formula  symmetry  system  theory  remark  result  experiment
rhombohedral TaWMoN3  R3, no. 146  -  optB88-vdW  -  formation energy -0.7 eV per atom  -
orthorhombic W2S3Te  Imm2, no. 44  under uniaxial strain of +0.5% in the [100] direction  PBE+D3(BJ)  -  lattice constant a 3.251 Å; lattice constant b 25.81 Å; lattice constant c 5.554 Å; density 8.431 g/cm³; mean distance to the nearest neighbour 2.457 Å; shortest distance from Te to its first shell of neighbours 2.704 Å  -
rock-salt RbH  Fm-3m  +0.75% biaxial strain in the (001) plane  vdW-DF-cx  -  volume 27 Å³ per atom  unstrained RbH (Fm-3m): volume 27.50 Å³/atom (diffraction)
high quartz (SiO2)  -  under uniaxial strain of +3% in the [1-100] direction  GLLB-SC  -  mean electron effective mass 0.57 electron masses  SiO2 (amorphous): electron mass 0.5 m_e (film, tunnelling effective mass, thermally grown thin oxide, Fowler-Nordheim tunnelling)
rhombohedral Na2TaNbO6  R3, no. 146  -  PBEsol  doubtful  longest distance from Ta to its first shell of neighbours 2.049 Å  -
hexagonal LaKO2  P63/mmc, no. 194  at p = 1.5 GPa  HSE06@PBE  -  calculated band gap 2.6 eV  -
tetragonal V2RuFe  P4/mmm, no. 123  under biaxial strain of -1.6% in the (100) plane  PBE  -  density of states within about 0.2 eV of the Fermi level 1.193 states/eV per atom; spin polarisation near the Fermi level 42.16 %; largest spin moment on one atom 1.299 μB  -
C40 CrSi2  P6222, no. 180  under uniaxial strain of +1% in the [0001] direction  PBEsol  -  lattice constant a 4.357 Å; lattice constant c 6.379 Å; density 5.137 g/cm³; mean distance to the nearest neighbour 2.470 Å; shortest distance from Cr to its first shell of neighbours 2.471 Å; longest distance from Cr to its first shell of neighbours 2.518 Å  unstrained CrSi2 (C40, P6222): a = 4.42, c = 6.35 Å, density 4910 kg/m³
rhombohedral HgZnS2  R3m, no. 160  at the lattice parameters of CdZnS2  PBEsol  -  shear modulus (Hill average) 21.88 GPa; Young's modulus (Hill average) 59.52 GPa; elastic constant C11 100.4 GPa; elastic constant C12 51.95 GPa; elastic constant C13 53.21 GPa  -
hexagonal Ti3Ni3GeSi2  P-62m, no. 189  at p = 12 GPa  PBEsol  -  density of states within about 0.2 eV of the Fermi level 0.589 states/eV per atom  -
monoclinic WMoP3Sb  Cm, no. 8  -  r2SCAN  -  formation energy -0.2 eV per atom  -
monoclinic Ge9Sn2Si  Cm, no. 8  under uniaxial strain of +1.5% in the [001] direction  GFN1-xTB (tight binding)  -  volume 25 Å³ per atom  -
orthorhombic GaAlNP  Pmc21, no. 26  under biaxial strain of +0.75% in the (001) plane  SevenNet-l3i5 (machine-learned potential)  -  volume 15 Å³ per atom  -
trigonal GeNbCSn  P3m1, no. 156  -  PBEsol  -  calculated band gap 0.0 eV  -
tetragonal Ag4AsI  I4/mmm, no. 139  -  PET-OMAD-S (machine-learned potential)  -  elastic constant C44 14.92 GPa  -
tetragonal SrPbTi2O6  I-42m, no. 121  under biaxial strain of -1% in the (001) plane  PBEsol  -  calculated band gap 1.8 eV  Pb0.5Sr0.5TiO3 (alloy): optical gap 3.55 eV (film)
orthorhombic CrNbO4  Cmmm, no. 65  under uniaxial strain of +1.5% in the [010] direction  PBE  -  volume 11 Å³ per atom  -
hexagonal TaNbCo3Cu3  P-6m2, no. 187  -  r2SCAN  -  density of states within about 0.2 eV of the Fermi level 0.773 states/eV per atom  -
cubic AlF3  -  -  r2SCAN  -  calculated band gap 8.7 eV  AlF3 (R-3c): band gap 11.0 eV (approximate value)
rhombohedral PbTaCSn  R3m, no. 160  -  rVV10  -  volume 24 Å³ per atom  -
trigonal InScN2  P3m1, no. 156  under biaxial strain of +2% in the (0001) plane  PBEsol  -  strain normal to the (0001) plane -3.170 %  -
orthorhombic VCl2I2  Cmmm, no. 65  -  PET-OMat-S+D3(BJ) (machine-learned potential)  -  formation energy -1.0 eV per atom  -
HfSn2SSe5  -  two-dimensional crystal  r2SCAN  -  electron affinity 5.6 eV  -
WSeS  -  two-dimensional crystal  PBEsol+SOC  -  calculated smallest direct gap 1.357 eV  -